Computed values

Calculations on Ga3Al3As5P (P3m1) with PBE yield an average electron effective mass of 0.06 m_e.
Calculations on RuNiGe2 (Pmc21, no. 26) with vdW-DF-cx yield a density of states within about 0.2 eV of the Fermi energy of 0.284 states/eV per atom.
With PBEsol, we obtain for SiO2 (P6322) (+2.4% biaxial strain in the (0001) plane, other dimensions held) an average electron effective mass of 0.58 m_e. In the lab, SiO2 (amorphous) shows an electron mass of 0.5 m_e (film, tunnelling effective mass, thermally grown thin oxide, Fowler-Nordheim tunnelling).
Calculations on ordered PtS0.75Se1.25 (P3m1, no. 156) with PBE+D3(BJ) yield a volume of 18.7 Å3/atom.
With LDA (VWN), we obtain for Co2Ag2Al3 (Cm, no. 8) (+2% strain applied along the [001] axis) a density of states within about 0.2 eV of the Fermi energy of 0.496 states/eV per atom.
With rVV10, we obtain for WMoS2Te2 (P-6m2, no. 187) an elastic tensor component C44 of 15.27 GPa.
Calculations on TlAl2P3 (I-4m2) with PBE yield a lowest optical phonon frequency at Γ (imaginary shown as negative) of 63.68 cm-1.
Calculations on antimony(III) telluride (R-3m, no. 166) (+0.75% strain applied along the [11-20] axis) with PBE+D3(BJ) yield a lowest optical phonon frequency at Γ (imaginary shown as negative) of 52.07 cm-1.
With PBEsol, we obtain for KSrH3 (Pm-3m, no. 221) a lowest optical phonon frequency at Γ (imaginary shown as negative) of -564.1 cm-1.
Calculations on In3BP2As2 (Pmm2, no. 25) with PBEsol yield a ΔEf of 0.00 eV per atom.
Calculations on Ge2SiN4 (R3m, no. 160) (+3% isotropic strain within the (11-20) plane) with PBEsol yield an energy difference ΔE with respect to the unstrained lattice of 30.55 meV per atom and an avg. in-plane stress (+ = tension) of 16.60 GPa.
With PBEsol, we obtain for scandium niobate (P-4m2, no. 115) (in the unit cell of YNbO4) (remark: doubtful) an average electron effective mass of 0.61 m_e.
With PET-OMat-S (machine-learned potential), we obtain for rock-salt titanium carbide (Fm-3m, no. 225) (+3% isotropic strain within the (111) plane) (remark: without LO-TO splitting) a top zone-centre optical mode of 443 cm-1.
With PBEsol, we obtain for Cd2ZnSe3 (P3m1) (+0.75% biaxial strain in the (11-20) plane) a harmonic mean of the directional hole effective masses of 0.176 m_e, an energy difference ΔE with respect to the unstrained lattice of 0.627 meV per atom and an avg. in-plane stress (+ = tension) of 0.626 GPa.
With r²SCAN, we obtain for K3CrF7 (P4/mbm) (spins ferromagnetic) a largest on-site spin moment of 1.637 μB.
With PBE+D3(BJ), we obtain for WMoSe3Te (P3m1) a lowest optical phonon frequency at Γ (imaginary shown as negative) of 29.48 cm-1.
Calculations on Bi2FeAlO6 (C2/m) (at 8 GPa) with AM05 (remark: doubtful) yield a net magnetic moment μ of 0.24 μB/atom.
Calculations on Ta2MoRu3Si3 (Amm2, no. 38) with r²SCAN yield a D_calc of 10.84 g/cc, an avg. NN distance rNN of 2.494 Å, a lattice parameter a of 3.754 Å, a b lattice parameter of 10.77 Å, a lattice parameter c of 6.409 Å and a mean distance d_avg of the 11 nearest atoms from the Ta site of 2.809 Å.
With PBE+D3(BJ), we obtain for Ga4TeSe2S (P3m1, no. 156) (ordered P3m1 structure with 12% unlike-atom pairs) a harmonic mean of the directional hole effective masses of 0.293 m_e and a ΔE relative to the P3m1 ordered structure (25% unlike pairs) of 0.351 meV per atom.
Calculations on PbSbAsO6 (P312) (-1.2% biaxial strain in the (0001) plane) with PBEsol yield an energy difference ΔE with respect to the unstrained lattice of 3.771 meV per atom and an avg. in-plane stress (+ = tension) of -3.574 GPa.
With PET-OMat-S+D3(BJ) (machine-learned potential), we obtain for GeSi7C8 (R3m) (-2% uniaxial strain along [0001]) an energy difference ΔE with respect to the unstrained lattice of 7.219 meV per atom and a uniaxial stress (tension positive) of -10.94 GPa.
Calculations on WNbAl10 (P312, no. 149) (-2% strain applied along the [0001] axis) with PBEsol yield a lattice parameter a of 4.944 Å, a lattice parameter c of 8.754 Å, a D_calc of 4.897 g/cc, an avg. NN distance rNN of 2.727 Å, a shortest W nearest-neighbour distance of 2.714 Å and a distance from tungsten to the furthest atom in its first coordination sphere of 2.855 Å.
With PBE, we obtain for CV2 (P-3m1, no. 164) a lowest optical phonon frequency at Γ (imaginary shown as negative) of 217.2 cm-1.
With WC, we obtain for LuInGa2O6 (P-3m1, no. 164) (-3% biaxial strain in (0001), no Poisson relaxation) a computed lowest direct band-gap energy E_dir of 1.991 eV.
With PBE, we obtain for PdPtSi (P-62m, no. 189) (in the unit cell of PdNiSi) a density of states within about 0.2 eV of the Fermi energy of 0.154 states/eV per atom.
With PBEsol, we obtain for yttrium disilicide (P6/mmm, no. 191) (remark: without LO-TO splitting) a top zone-centre optical mode of 418 cm-1.
With PBEsol, we obtain for WTiO4 (Cmmm, no. 65) (uniaxial [010] strain of +3%, laterally clamped) a density of states within about 0.2 eV of the Fermi energy of 0.591 states/eV per atom, an energy difference ΔE with respect to the unstrained lattice of 13.04 meV per atom and a uniaxial stress (tension positive) of 12.97 GPa.
With PBEsol, we obtain for copper antimony disulfide (R-3m, no. 166) (in the unit cell of CuSbSe2) a computed bandgap energy of 0.00 eV. Experimentally, unstrained CuSbS2 (Pnma) has a band gap of 1.5 eV (approximate).
With PBEsol, we obtain for SnTi3Se8 (P-4, no. 81) a harmonic mean of the directional hole effective masses of 1.230 m_e.
Calculations on lithium niobate (C2/m, no. 12) with PBEsol yield a ΔEf of -2.63 eV per atom. When LiNbO3 (rhombohedral, R3c) is measured, the formation enthalpy is -1342 kJ/mol (powder, 298 K, oxide melt solution calorimetry with thermochemical cycle).
With PBEsol, we obtain for Cd3Al2Sn3C2 (P-6m2, no. 187) (under 3 GPa) a volume of 20.1 Å3/atom.
Calculations on rock-salt RbI (Fm-3m) with PBE yield an average high-frequency dielectric constant of 2.708, a static refractive index n(0) averaged over directions of 1.646 and a ne − no of 0.000. As measured, RbI (Fm-3m) has an electronic permittivity of 2.72 and a refractive index of 1.615 (at 2000 nm).